Calculated properties

Compound & Symmetry & Case & experiment & Theory & Remark & Result \\
\hline
B20 nickel monosilicide & - & - & NiSi (Pnma): volume 12.15 Å³/atom (diffraction) & DFT (PBE) & - & mean atomic volume 12 Å³ per atom \\
greenockite (cadmium(II) sulfide) & - & - & hole mass 0.8 m_e (300 K) & DFT (LDA) & - & direction-averaged hole mass m$_h$ (harmonic mean) 0.275 mₑ \\
wolframite-type ScTaO4 & P2/c & -4.5% biaxial strain in the (001) plane & - & DFT (PBEsol) & - & largest Sc–ligand distance in the first coordination shell 2.088 Å; strain perpendicular to the (001) plane 3.749 % \\
Ta$_3$Si$_5$C$_8$ & P$\bar{4}$ & - & - & rSCAN & - & mean atomic volume 12 Å³ per atom \\
Li$_6$SbBi & R$\bar{3}$m & (0001)-plane biaxial strain: -0.5% & - & DFT (r2SCAN) & - & a-axis length 4.649 Å; length of lattice vector c 22.89 Å; crystal density 4.330 g/cm3; average distance from each atom to its closest neighbor 2.834 Å; largest Li–ligand distance in the first coordination shell 2.901 Å; strain perpendicular to the (0001) plane 0.045 % \\
ScLuAl2O6 & I-42m & - & - & DFT (PBEsol) & - & calculated band-gap energy 3.0 eV \\
FeCoB & Fmmm & - & - & revPBE & - & DOS within ~0.2 eV of E$_F$ 0.750 states/eV per atom; spin polarization near E$_F$ -26.25 %; maximum local spin moment 1.993 μ_B \\
ordered WS$_{1.5}$Se$_{0.5}$ & P$\bar{3}$m1 & ordered P$\bar{3}$m1 structure with 5% unlike-atom pairs & - & DFT (r2SCAN) & doubtful: it includes the strain energy of another functional's geometry & relative energy vs. the P$\bar{3}$m1 ordering with 20% heteroatomic pairs 0.031 meV per atom \\
MoRe$_3$S$_4$Te$_4$ & R3m & - & - & SevenNet-l3i5 (machine-learned potential) & - & C$_{44}$ 14.52 GPa \\
Bi$_2$Ga$_4$Se$_6$Te$_3$ & - & sheet & - & DFT (PBE) & - & vacuum work function 5.4 eV \\
gallium(III) phosphide (GaP) & R$\bar{3}$m & - & GaP (cubic, F-43m): bulk modulus 89 GPa & PET-MAD-S 1.6 (machine-learned potential) & - & bulk modulus K 77 GPa \\
ScPb$_2$NbO$_6$ & Pmm2 & - & - & DFT (PBE) & doubtful & electron effective mass m* 0.96 mₑ \\
NbVO$_5$ & Pmn2$_1$ & - & - & DFT (PBE) & - & mean atomic volume 14 Å³ per atom \\
ScAl3O6 & R3 & - & - & DFT (PBEsol) & - & heat of formation -3.2 eV per atom \\
ordered LiTa$_{0.5}$Nb$_{0.5}$Se$_3$ & R3 & - & - & MACE-MPA-0 (machine-learned potential) & - & lowest zone-center optical phonon frequency (negative if imaginary) 31.13 cm^-1 \\
CsLaTi$_2$Te$_6$ & P$\bar{6}$m2 & - & - & DFT (PBEsol) & - & crystal density 6.378 g/cm3; average distance from each atom to its closest neighbor 2.926 Å; a-axis length 7.476 Å; length of lattice vector c 6.096 Å; average distance from the Te site to its 2 nearest neighbors 2.747 Å \\